First-principles data

## V₃O₅F (Amm2, #38)
r²SCAN+U results
net moment: 0.4 μB per atom

## GaPSeS₃ (P1, #1)
r²SCAN results
electron density of states mass: 1.1 m_e
effective density of conduction states at 300 K: 2.7e+19 per cm³
distance to the next conduction band: 0.65 eV
hole mass: 0.99 m_e
hole density of states mass: 0.99 m_e
effective density of valence states at 300 K: 2.5e+19 per cm³

## LaNiC (P42/mmc)
r²SCAN results
states at the Fermi level per eV per atom of its element (La 5d): 0.28
states at the Fermi level per eV per atom of its element (La 4f): 0.051
states at the Fermi level per eV per atom of its element (Ni 3d): 0.44
states at the Fermi level per eV per atom of its element (C 2p): 0.28

## MgTi₂O₅ (C2/c, #15)
r²SCAN results
volume: 11 Å³ per atom
expt.: MgTi2O5 (Cmcm): volume = 11.37 Å³/atom (diffraction)

## ordered Mg₀.₅Hg₀.₅Se (P3m1, #156)
r²SCAN+rVV10 results
nearest neighbours (Hg–Se): 2.53 Å
nearest neighbours (Mg–Se): 2.60 Å

## AgTlAt₂ (I4/mcm, #140)
r²SCAN+rVV10 shifted to the HSE06 gap results
calculated onset above band gap: 0.39 eV
onset of direct absorption at 10 per μm: 2.86 eV
direct absorption at 589 nm: 1.4 per μm
efficiency of an ideal solar cell 0.5 μm thick by direct absorption: 17.5 %

## KPbBr₃ (Cmcm, #63)
r²SCAN+rVV10 results
volume: 34 Å³ per atom

## NiGa₂CrO₆ (C2/c, #15)
r²SCAN+U results
quadrupole coupling size (Ga): 15.7 MHz
highest NQR line (Ga): 8.23 MHz
field gradient Vzz (Cr): 6.94 ×10²¹ V/m²
field gradient's asymmetry (Cr): 0.43
quadrupole coupling size (Cr): 25.2 MHz
highest NQR line (Cr): 13.0 MHz

## Ba₂LaZn (P4mm, #99)
r²SCAN results
energy of formation: -0.1 eV per atom

## Cu₃TiTe₃Se (R3m, #160)
r²SCAN+rVV10 results
unscreened plasma energy of free electrons: 2.16 eV
least unscreened plasma energy over polarisations: 1.93 eV
sunlight absorbed by an opaque piece: 68 %
daylight through a 10 nm film: 37 %
mean interband ε2 from 800 to 2500 nm: 3.9

## Ti₂CrIr (P4/mmm, #123)
r²SCAN results
interband ε2 (0.5 eV): 44
interband ε2 (0.75 eV): 34
interband ε2 (1 eV): 31
interband ε2 (1.25 eV): 26
interband ε2 (1.5 eV): 24
interband ε2 (2 eV): 26

## Sr₂Pd₉Sn₄ (P3̄m1, #164)
r²SCAN results
states at the Fermi level per eV per atom of its element (Sr 4d): 0.37
states at the Fermi level per eV per atom of its element (Pd 4d): 0.28
states at the Fermi level per eV per atom of its element (Sn 5s): 0.061
states at the Fermi level per eV per atom of its element (Sn 5p): 0.52

## ZnGa2S4 (I-42m)
r²SCAN results
mean Bader charge (Zn): 0.95 e
mean Bader charge (Ga): 1.32 e
mean Bader charge (S): -0.90 e

## Sc₆SnAs₂S₃ (C2/m, #12)
r²SCAN results
shear modulus: 55.1 GPa
Young's modulus: 137 GPa
Poisson ratio: 0.24
density: 4.40 g/cm³
hydrostatic bulk modulus: 87.9 GPa
universal anisotropy index: 0.56

## Tl₃NbO₄ (Imm2, #44)
r²SCAN results
volume: 21 Å³ per atom

## AgGaGeS4 (I-4)
r²SCAN results
gap slope with pressure: 55.4 meV/GPa
calculated gap slope with log volume: -2.21 eV
hydrostatic bulk modulus: 39.8 GPa

## Sr₂AuZn₄Ga₃ (P4̄m2, #115)
r²SCAN results
width of hyperbolic range: 0.00 eV
mean interband ε2 from 800 to 2500 nm: 36

## BaYPd2 (P4/mmm)
r²SCAN results
energy of formation: -0.7 eV per atom

## BaGd₂PtO₅ (P4/mbm, #127)
r²SCAN results
largest spin moment within a sphere: 6.84 μB
mean spin splitting in the top 1 eV of filled states: 0.015 eV
mean spin splitting in the bottom 1 eV of empty states: 0.013 eV
best other order less best altermagnet: -0.1 meV per magnetic atom

## francisite-type BiCu₃O₂(SeO₃)₂I
r²SCAN+U+rVV10 results
energy above hull: 0.0 meV/atom
density: 5.96 g/cm³
formation energy with spin-orbit coupling: -0.915 eV/atom

## Sc₂Cr₄Zn₃C₃ (C2/c, #15)
r²SCAN results
nearest neighbours (Cr–C): 1.95 Å
nearest neighbours (Sc–C): 2.27 Å
nearest neighbours (Zn–Zn): 2.59 Å

## Cs2CO3 (P63/mmc)
r²SCAN results
remark: elastically unstable
elastic constant (C11): 60.1 GPa
elastic constant (C12): 28.0 GPa
elastic constant (C13): 19.9 GPa
elastic constant (C33): 24.2 GPa
elastic constant (C44): -12.2 GPa

## Ti3Nb2MoB4 (Amm2)
r²SCAN results
electrons per atom (filled shells, Ti 3d): 2.8
band centre from the Fermi level (filled shells, Ti 3d): -1.58 eV
electrons per atom (filled shells, Nb 4d): 4.2
band centre from the Fermi level (filled shells, Nb 4d): -2.39 eV
electrons per atom (filled shells, Mo 4d): 5.2
band centre from the Fermi level (filled shells, Mo 4d): -2.57 eV

## NaTl2AsCl6 (R-3)
r²SCAN+rVV10 results
mean electron mass: 0.80 electron masses